Computed values

formula  symmetry  system  experimental value  theory  remark  result
Co₂GdB₂  -  (101) slab, about 10 Å thick, with Pt for the outermost Co  -  DFT-r2SCAN  -  net spin moment 1.53 μB/atom
(100) GaPd₈Te₂ surface  P1̄, #2  8.1 Å film  -  rev-vdW-DF2  doubtful: the cells may differ in a second way, such as a distortion that only some of them made, so their differences needn't come from the stated change  workfunction 4.79 eV
InRhRuHf  F4̄3m, #216  neutral missing Hf atom, 32-atom cell  -  optB88-vdW  -  density of states N(E) averaged over approximately EF ± 0.4 eV 0.424 states/eV per atom
Zr6MnIn2  P-62m  -  -  DFT-r2SCAN  -  E_form -0.21 eV per atom
(110) Zr₃Hf₂C₂N₃ surface  I4/mmm, #139  4.6 Å film  -  DFT-HSE06  -  density of states N(E) averaged over approximately EF ± 0.2 eV 0.329 states/eV per atom
Pt₉Hf₂Sb  P4/mmm, #123  vanadium at the Hf position, 1 in 4  -  DFT-r2SCAN  -  density of states N(E) averaged over approximately EF ± 0.4 eV 0.441 states/eV per atom; spin polarization near EF 17.77 %; total spin moment per cell 2.126 Bohr magnetons; largest local magnetic moment (spin contribution) 1.977 Bohr magnetons
ordered BaAl₀.₂₅In₀.₇₅SnH  P3m1, #156  -  -  DFT-PBEsol  -  mean atomic volume 24.9 Å3/atom
GaCu₂AuS₄  I4̄2m, #121  P at the S position, 1 in 16  -  HSEsol  -  density of states N(E) averaged over approximately EF ± 0.4 eV 0.434 states/eV per atom
AlZn₂Ba  R3m, #160  -  -  DFT-PBEsol  -  density of states N(E) averaged over approximately EF ± 0.2 eV 0.747 states/eV per atom; avg. Fermi velocity vF 3.838 10⁵ m/s
SnCdK₂S₄  C2, #5  -  -  DFT-PBEsol  -  conduction-band effective mass 0.34 m0
La2GaTe  R-3m  (11-20) surface, 4.3 Å film  -  DFT-r2SCAN  -  calculated VBM–CBM gap 0.00 eV
La5NS4  C2/m  Zr substituting for La (site 2 of 3), 1 in 15  -  DFT-r2SCAN  -  density of states N(E) averaged over approximately EF ± 0.4 eV 0.460 states/eV per atom
(0001) CaSr₃Ba₃ surface  P6₃/m, #176  13.7 Å film  -  DFT-PBEsol  -  workfunction 2.56 eV
WNbTa₂S₈  Pmm2, #25  As at the S position (site 4 of 4), 1 in 32  -  PET-OMat-S (machine-learned potential)  doubtful: it includes the strain energy of another functional's geometry  energy of substitution 2.18 eV
ordered In₀.₂₅Al₀.₇₅BAs₂  Cm, #8  S at the As position (site 6 of 8), 1 in 24  -  DFT-HSE06  -  density of states N(E) averaged over approximately EF ± 0.4 eV 0.077 states/eV per atom
RbWCl6  R-3m  Ta substituting for W, 1 in 4  -  DFT (LDA)  doubtful: the cells may be in different spin or electronic states, so their differences needn't come from the stated change  density of states N(E) averaged over approximately EF ± 0.4 eV 0.701 states/eV per atom
Sn₂In₃PtY₃  P6̄2m, #189  -  -  MACE-MPA-0 (machine-learned potential)  -  mean atomic volume 24.8 Å3/atom
(010) Al₆Cu₂NiPt surface  Cm, #8  4.1 Å film  -  MS0  -  density of states N(E) averaged over approximately EF ± 0.2 eV 0.492 states/eV per atom
InYSe₃  P3m1, #156  neutral missing In atom, 35-atom cell  -  HSE06+D3(BJ)  doubtful: the moment doesn't fit the electron count, so bands are partly filled on this k-mesh  calculated widest gap in the density of states around EF 1.498 eV; calculated ε(lowest unoccupied) − ε(highest occupied) 0.000 eV; total spin moment per cell 0.500 Bohr magnetons; largest local magnetic moment (spin contribution) 0.235 Bohr magnetons
YCoRuGe2  I-4m2  (100) surface, 10.1 Å film  -  rev-vdW-DF2  -  density of states N(E) averaged over approximately EF ± 0.2 eV 0.750 states/eV per atom
(100) ordered Mg₀.₂₅Zn₀.₇₅O surface  I4/mmm, #139  6.4 Å film  -  PBEsol+D3(BJ)  doubtful: it includes the strain energy of another functional's geometry  surface energy σ 1.53 J/m2
ZrCuGeAs  P4/nmm  -  -  DFT-HSE06  doubtful: it includes the strain energy of another functional's geometry  E_form -0.72 eV per atom
CaHOF  Pmn2₁, #31  -  -  DFT-r2SCAN  -  calculated lowest direct band-gap energy E_dir 5.758 eV
GaPdRu₂Sc₄  R3̄m, #166  -  -  DFT-PBEsol  -  mean atomic volume 16.7 Å3/atom
Ga2S3  Cm  (010) surface, 7.3 Å film  -  WC  doubtful: the cells may differ in a second way, such as a distortion that only some of them made, so their differences needn't come from the stated change  valence band maximum below the vacuum level 6.14 eV
IrCu2Al4  Cmmm  -  -  DFT-PBEsol  -  density of states N(E) averaged over approximately EF ± 0.4 eV 0.221 states/eV per atom
CuTi₄Se₈  I4̄m2, #119  neutral interstitial N, 26-atom cell, from the pure elements  -  LAK  doubtful: it includes the strain energy of another functional's geometry  formation enthalpy 0.97 eV
Ca2Ir2GaSi  P4mm  Na substituting for Ca (8-fold site), 1 in 8  -  rev-vdW-DF2  doubtful: it includes the strain energy of another functional's geometry  energy of substitution 1.10 eV
TiS2  P63mc  sheet, 3 layers  TiS2 (P-3m1): band gap = 1.0 eV (film, 1 layer, ARPES)  HSE06+D3  -  calculated VBM–CBM gap 0.61 eV
Ga6P5As  P31m  C substituting for P (site 1 of 2), 1 in 15  -  DFT (LDA)  -  calculated widest gap in the density of states around EF 1.039 eV; calculated ε(lowest unoccupied) − ε(highest occupied) 0.000 eV
(101) Cu₂Ag₃ surface  P4/nmm, #129  11.2 Å film  -  DFT-HSE06  -  calculated VBM–CBM gap 0.00 eV
FeMnYGe₂  -  (100) slab, about 8 Å thick, with Cr for the outermost Mn  -  PBEsol+DMFT  -  highest long-lived on-site d-electron moment in the paramagnetic (PM) phase 3.617 Bohr magnetons; largest unscreened (instantaneous) d-shell local moment 3.829 Bohr magnetons